Calculated properties

| Formula | Symmetry | Case | Theory | Remark | Result | experiment |
|---|---|---|---|---|---|---|
| PdPtGe | Amm2 | +3.6% shear strain between [010] and [001] | PBE | - | DOS within ~0.2 eV of EF 0.233 states/eV per atom | - |
| trigonal Al2AsGaSb2 | P3m1, No. 156 | biaxially strained by +1% in the (10-10) plane | PBE | without LO-TO splitting | maximum zone-center phonon frequency (no LO-TO splitting) 333 cm^-1 | - |
| monoclinic zirconium tetrabromide (ZrBr4) | P2/c, No. 13 | in the unit cell of ZrCl4 | r2SCAN+D3(BJ) | doubtful: the result may have an error that comes from the set-up or the analysis | electron effective mass 1.32 m_0 | - |
| monoclinic AsCl4N2P | Cm, No. 8 | - | PBE+D3(BJ) | - | E_form -0.35 eV per atom | - |
| PtSSe | Cm | P3m1 order | LDA | doubtful | DOS within ~0.4 eV of EF 0.206 states/eV per atom | - |
| orthorhombic AlB4InMn4 | Cmmm, No. 65 | [001]–[100] shear strain: +2.25% | PBEsol | - | mean nearest-neighbour distance 2.014 angstrom; shortest bond length from B to its first coordination sphere 1.714 angstrom; maximum first-shell B–neighbour separation r_max 1.762 angstrom | - |
| tetragonal O2PbSn | P4mm, No. 99 | [110] axis strained uniaxially by +1% | rev-vdW-DF2 | - | calculated Eg^dir 1.871 eV | - |
| tetragonal LiO3Sn | P4mm, No. 99 | - | MACE-MPA-0 (machine-learned potential) | - | average volume per atom 13.8 A^3/atom | - |
| trigonal HfS6SnZr | P3m1, No. 156 | - | PBE+D3(BJ) | - | electron effective mass 0.54 m_0 | - |
| trigonal GaInPSb | P3m1, No. 156 | biaxially strained by -1.2% in the (0001) plane | PET-OMat-S (machine-learned potential) | without LO-TO splitting | maximum zone-center phonon frequency (no LO-TO splitting) 314 cm^-1 | - |
| orthorhombic BNiSi2Ti5 | Amm2, No. 38 | +2% biaxial (001) strain at constant perpendicular cell length | WC | - | DOS within ~0.2 eV of EF 0.973 states/eV per atom; E_strained − E_unstrained 13.31 meV atom⁻¹; mean in-plane stress σ∥ (positive = tensile) 7.112 GPa | - |
| t-zirconia | - | - | PW91 | without LO-TO splitting | maximum zone-center phonon frequency (no LO-TO splitting) 623 cm^-1 | highest zone-centre phonon = 648 cm⁻¹ (tetragonal, powder, Raman spectroscopy) |
| monoclinic CoPtSi | Pm, No. 6 | in the unit cell of PtPdSi | RPBE | - | net spin moment 0.36 Bohr magnetons per atom | - |
| Al2CS | R3m | - | PBE | - | average volume per atom 15.7 A^3/atom | - |
| rhombohedral LaN3O6 | R3m, No. 160 | biaxially strained by -3.6% in the (0001) plane | B3LYP | - | calculated VBM–CBM gap 4.50 eV | - |
| orthorhombic Cu6Pt3TaTi2 | Pmm2, No. 25 | - | PBE | - | calculated VBM–CBM gap 0.00 eV | - |
| tetragonal CoFePt | I4mm, No. 107 | - | PBE | - | net spin moment 1.64 Bohr magnetons per atom | - |
| monoclinic ordered NiGe0.25Si0.75 | Pm, No. 6 | +2.4% biaxial (010) strain at constant perpendicular cell length | PBE | - | DOS within ~0.2 eV of EF 0.332 states/eV per atom; mean in-plane stress σ∥ (positive = tensile) 6.710 GPa | - |
| tetragonal AlAs3InY | I4mm, No. 107 | - | PBE | - | E_form -0.52 eV per atom | - |
| trigonal InN3Y2 | P-3m1, No. 164 | - | PET-MAD-S 1.6 (machine-learned potential) | - | average volume per atom 14.0 A^3/atom | - |
| anosovite-type tantalum(V) nitride | - | -3.6% biaxial (001) strain at constant perpendicular cell length | PBE | - | hole eff. mass (directional harmonic avg.) 0.511 m_0; E_strained − E_unstrained 70.00 meV atom⁻¹; mean in-plane stress σ∥ (positive = tensile) -25.60 GPa | - |
| monoclinic CdO8W2Zn | P2, No. 3 | +1.6% biaxial (100) strain at constant perpendicular cell length | PBEsol+U | doubtful | electron effective mass 1.87 m_0 | - |
| alpha-GeTe | R3m | - | PBEsol | without LO-TO splitting | maximum zone-center phonon frequency (no LO-TO splitting) 124 cm^-1 | highest zone-centre phonon = 122 cm⁻¹ (rhombohedral, A1 mode, Raman) |
| hexagonal B2Ni13Y3 | P6/mmm, No. 191 | biaxially strained by +1% in the (0001) plane | PBEsol | - | lattice parameter along the a axis 4.923 angstrom; cell parameter along the c axis 10.71 angstrom; ρ_calc 7.767 g/cm³; mean nearest-neighbour distance 2.305 angstrom; shortest bond length from B to its first coordination sphere 2.019 angstrom; maximum first-shell B–neighbour separation r_max 2.019 angstrom | unstrained B2Ni13Y3 (P6/mmm): a = 4.952 Å (298 K) |
| monoclinic GeS6SiSn | Cc, No. 9 | biaxially strained by -3% in the (001) plane | r2SCAN | - | calculated Eg^dir 2.233 eV | - |
| Li3AgCr2O6 | C2/m | - | PBE+U | - | maximum site-projected spin moment 2.240 Bohr magnetons | - |
| CaCdGe | P-62m | - | LDA | - | ρ_calc 5.808 g/cm³; mean nearest-neighbour distance 2.822 angstrom; lattice parameter along the a axis 7.140 angstrom; cell parameter along the c axis 4.373 angstrom; mean bond length between the Ge site and its 9 nearest neighbours 2.926 angstrom | a = 7.306, c = 4.479 Å (hexagonal P-62m, powder XRD) |
| rhombohedral Cd4SeSnTe4 | R3m, No. 160 | - | PET-OMAD-S (machine-learned potential) | - | min. optical phonon freq. at Γ (imag. as negative) 23.71 cm^-1 | - |
| cubic C3GeSi4 | P-43m, No. 215 | - | WC | without LO-TO splitting | maximum zone-center phonon frequency (no LO-TO splitting) 663 cm^-1 | - |
| tetragonal ordered Hf0.5Zr0.5N | P4/mmm, No. 123 | biaxially strained by -0.8% in the (001) plane | PBE | - | average volume per atom 11.9 A^3/atom | - |
| Bi2S3 | - | sheet, +1.5% uniaxial strain along a shortest lattice vector | HSE06@PBE | - | calculated VBM–CBM gap 1.64 eV | - |
| rock-salt HfN | Fm-3m | - | LDA | - | calculated VBM–CBM gap 0.00 eV | band gap = 0 eV (a metal, no gap) |